InAlPAs (Pmm2), +2% biaxial strain in the (001) plane by DFT (r2SCAN) => volume 25 Å3/atom
WSSe (P$\bar{3}$m1), -0.8% biaxial strain in the (0001) plane by GFN1-xTB (tight binding) => volume 18 Å3/atom
ScNb$_{3}$Zr$_{2}$ (P$\bar{6}$2m) by DFT-PBEsol => volume 20 Å3/atom
Ti$_{5}$Pb (P2/m) by r²SCAN+SOC => volume 18 Å3/atom
TiMnRhSi (F-43m) by DFT (r2SCAN) => volume 13 Å3/atom
Zr$_{3}$Ru$_{6}$Sn$_{2}$Ge (Immm) by hybrid DFT (HSE06) => volume 16 Å3/atom
ThOI$_{2}$ (Cm) by MACE-MPA-0+D3(BJ) (machine-learned potential) => volume 28 Å3/atom
Cs$_{2}$MoOBr$_{5}$ (I4mm), -3% biaxial strain in the (001) plane by DFT-PBEsol => volume 32 Å3/atom
beta-Zn$_{2}$P$_{2}$O$_{7}$ (C2/m) by r²SCAN+rVV10 => volume 11 Å3/atom [observed: Zn2P2O7 (C2/c): volume 10.96 Å³/atom (diffraction)]
WTiSiN (Pmm2) by PET-MAD-S 1.6 (machine-learned potential) => volume 13 Å3/atom
Pd$_{4}$CuAuSn$_{4}$ (C2/m) by MACE-MPA-0 (machine-learned potential) => volume 20 Å3/atom
LaPdGa (P$\bar{6}$m2) by MACE-MPA-0 (machine-learned potential) => volume 23 Å3/atom
Li$_{2}$MgCdSb$_{2}$ (P$\bar{4}$m2) by DFT-PBEsol => volume 24 Å3/atom
Bi4O7 (P-1), -2% biaxial strain in the (001) plane by DFT (r2SCAN) => volume 15 Å3/atom [observed: unstrained Bi4O7 (P-1): volume 15.47 Å³/atom (diffraction)]
MgZnC4N4S4 (I-4) by r²SCAN0 => volume 22 Å3/atom
Ag$_{2}$HgSiS$_{3}$Te (Cm) by mBEEF => volume 25 Å3/atom
In$_{2}$Bi$_{2}$Se$_{5}$ (P$\bar{3}$m1), -3% biaxial strain in the (0001) plane by BEEF-vdW => volume 29 Å3/atom
ordered Zr$_{0.5}$Ti$_{0.5}$Se$_{3}$ (Pm) by HSE06+D3(BJ) => volume 21 Å3/atom
BaCu$_{2}$O$_{3}$ (Cmmm) by DFT-PBEsol => volume 15 Å3/atom
Hf$_{2}$TiSiC$_{4}$ (P3m1) by DFT (r2SCAN) => volume 14 Å3/atom
4H-SnS2 (P63mc), at 4 GPa by rev-vdW-DF2 => volume 21 Å3/atom
CaZn$_{3}$S$_{4}$ (Amm2) by DFT-PBEsol => volume 22 Å3/atom
BaLaZn$_{2}$Ge$_{2}$ (P$\bar{3}$m1) by DFT-PBEsol => volume 24 Å3/atom
ZnGa$_{2}$O$_{4}$ spinel, at 6 GPa by DFT (r2SCAN) => volume 10 Å3/atom
In$_{4}$Al$_{4}$P$_{3}$As$_{5}$ (Cm) by PBE0 => volume 24 Å3/atom
KRhSSe (R3m) by DFT (r2SCAN) => volume 22 Å3/atom
IrSbTe (P213) by vdW-DF3-opt1 => volume 22 Å3/atom
Pt5S3Se5Te2 (P3m1) by r²SCAN+rVV10 => volume 21 Å3/atom
AlIrZn2 (I-4m2) by r²SCAN+SOC => volume 14 Å3/atom
Cu$_{5}$Si (P$\bar{6}$2m), -1% uniaxial strain along [11-20] by DFT-PBEsol => volume 11 Å3/atom
Hf$_{3}$N$_{4}$ (C2/m) by DFT (r2SCAN) => volume 13 Å3/atom [observed: Hf3N4 (I-43d): volume 10.75 Å³/atom (diffraction)]
Ta$_{3}$Mn$_{3}$Ir$_{3}$Al$_{2}$Tl (Imm2) by PET-OMat-S (machine-learned potential) => volume 15 Å3/atom